| Formula | Space group | Theory | Atomic volume [Å3/atom] | measured |
|---|---|---|---|---|
| tetragonal magnesium aluminate | I41/amd | r2SCAN | 9.3 | MgAl2O4 (Fd-3m): volume 9.87 Å³/atom (diffraction) |
| monoclinic Al3CrMoSi | P2/c | r2SCAN | 14.4 | - |
| rhombohedral Cu21Pt8Mg14Ba2 | R3m | r2SCAN | 16.4 | - |
| monoclinic Al2Sr3Li2ON4 | P21/c | r2SCAN | 13.5 | - |